Calculated properties

Pt2Co4Fe2Mn [P3m1, No. 156] / MS0 / D(E) averaged from about 0.2 eV below to about 0.2 eV above E_F: 0.684 states/eV per atom / DOS spin polarization near E_F: -39.84 % / highest spin magnetic moment among all atomic sites: 3.166 μ_B
Ti2MnIr2PdGa2 [P-4m2] / DFT-PBEsol / D(E) averaged from about 0.2 eV below to about 0.2 eV above E_F: 0.307 states/eV per atom
C10H16N2Se2 [P-1, No. 2], at 1 GPa / DFT (LDA) / hole effective mass m_h* harmonically averaged over directions: 1.784 m0
AlGaPd2Co2Mn2 [P-4m2, No. 115] / DFT-PBEsol / min. optical phonon freq. at Γ (imag. as negative): 94.99 cm-1
Ti5ZrS8 [Cmmm, No. 65], +3% strain applied along the [001] axis / GFN1-xTB (tight binding) / average volume per atom: 17.3 A^3/atom
ZnIr4Ca2Si3 [P-4m2, No. 115] / SevenNet-l3i5 (machine-learned potential) / polycrystalline shear modulus in the Voigt-Reuss-Hill approximation: 38.77 GPa / Hill-averaged Young's modulus: 107.3 GPa / C11: 205.2 GPa / C12: 124.2 GPa / C13: 130.8 GPa / C33: 206.3 GPa
Co2FeMnGe2 [Pmc2_1, No. 26] / DFT-PBEsol / average volume per atom: 12.0 A^3/atom
AgBC4N4 [P-43m, No. 215] / DFT-PBEsol / average volume per atom: 18.3 A^3/atom
KCs5Sb2 [P-6m2, No. 187] / SevenNet-0 (machine-learned potential) / E_f: -0.42 eV/atom
Pt4YCa3 [I4/mmm, No. 139], +0.75% strain applied along the [001] axis / r2SCAN+D3(BJ) / average volume per atom: 20.5 A^3/atom
Rb2PtF6 [P-3m1] / DFT-PBEsol / min. optical phonon freq. at Γ (imag. as negative): 67.91 cm-1 / mean clamped-ion dielectric constant: 2.469 / directionally averaged long-wavelength refractive index: 1.571 / birefringence (n_e − n_o): -0.042; vs measured: refractive index = 1.542 (powder, at 589 nm, in the basal plane, grain immersion in white light)
Al3Zr2Hf2 [P6/mmm, No. 191], +2% biaxial strain parallel to (0001) / DFT-r2SCAN / strain component in the direction normal to (0001): -1.056 %
AlRu2Nb [Pm-3m, No. 221] / DFT-r2SCAN / E_f: -0.68 eV/atom
HfAg2S2Se [C2/m, No. 12], +1% strain applied along the [010] axis / DFT-HSE06 / cell parameter a: 19.52 angstrom / unit-cell parameter b: 3.887 angstrom / length of lattice vector c: 7.350 angstrom / ρ: 6.401 g/cm³ / nearest-neighbor distance averaged over all atoms: 2.475 angstrom / minimum first-shell distance around Se: 2.565 angstrom
GaCoRuTa [P-43m, No. 215] / DFT-PBEsol / calculated E_g: 0.00 eV
Cu3Pt6WMo2 [Cmmm, No. 65], (001) plane strained biaxially by +2%, remaining dimensions unchanged / HISS / calculated E_g: 0.00 eV
GeSiO4 [C222_1, No. 20] / DFT-PBEsol / cell parameter a: 7.076 angstrom / unit-cell parameter b: 7.080 angstrom / length of lattice vector c: 7.014 angstrom / ρ: 3.114 g/cm³ / nearest-neighbor distance averaged over all atoms: 1.649 angstrom / minimum first-shell distance around O: 1.630 angstrom
Zn6CuMn [P4/mmm, No. 123], +2% biaxial strain parallel to (001) / DFT-PBEsol / cell parameter a: 3.958 angstrom / length of lattice vector c: 6.795 angstrom / ρ: 7.967 g/cm³ / nearest-neighbor distance averaged over all atoms: 2.602 angstrom / minimum first-shell distance around Zn: 2.596 angstrom / first-shell Zn bond distance (max.): 2.799 angstrom
beta-HgS [F-43m, No. 216], -3.6% strain applied along the [111] axis / WC / energy relative to the unstrained structure: 6.447 meV/atom / uniaxial tensile stress (negative in compression): -2.141 GPa
CoIrSb2O8 [P-1], +0.75% biaxial strain in the (010) plane / DFT-r2SCAN / first-shell O bond distance (max.): 2.111 angstrom / strain component in the direction normal to (010): -0.433 %
CO2 [P6_222, No. 180] / DFT (LDA) (remark: doubtful) / hole effective mass m_h* harmonically averaged over directions: 1.699 m0
PtNi3Pd8 [P1, No. 1], -1.6% strain applied along the [100] axis / DFT-PBEsol / D(E) averaged from about 0.4 eV below to about 0.4 eV above E_F: 1.601 states/eV per atom / DOS spin polarization near E_F: -42.59 % / highest spin magnetic moment among all atomic sites: 0.936 μ_B / energy relative to the unstrained structure: 1.619 meV/atom / uniaxial tensile stress (negative in compression): -2.258 GPa
Al2SSe2 [I4_1md, No. 109] / SevenNet-0 (machine-learned potential) / E_f: -0.91 eV/atom
Au2Ti [I4/mmm, No. 139], +0.75% biaxial strain parallel to (110) / DFT-PBEsol / net magnetization: 0.11 μB/atom